Task: estimate the LAK result for hcp Ir (-1% biaxial strain parallel to (0001)).
Answer: volume 14.5 Å³/atom
When unstrained Ir (Fm-3m) is measured, the volume is 14.15 Å³/atom (diffraction).

Q: What does PET-OMAD-S+D3(BJ) (machine-learned potential) give for Ga5AlP3As3 (Pm, No. 6) (+2.4% biaxial strain parallel to (010))?
A: The volume is 21.5 Å³/atom.

Task: estimate the GGA-PBE result for Fe4SnSi3 (R3) (+1% uniaxial strain along [0001]).
Answer: net magnetic moment 0.51 μB/atom

Task: estimate the PET-OMAD-S (machine-learned potential) result for CoAl (P213).
Answer: longitudinal speed of sound in a polycrystal 6.726 km/s, transverse speed of sound in a polycrystal 3.560 km/s and elastic Debye temperature 521.7 K
Measurements on CoAl (Pm-3m) find a Debye temperature of 630 K (calorimetric, adiabatic low-temperature calorimetry).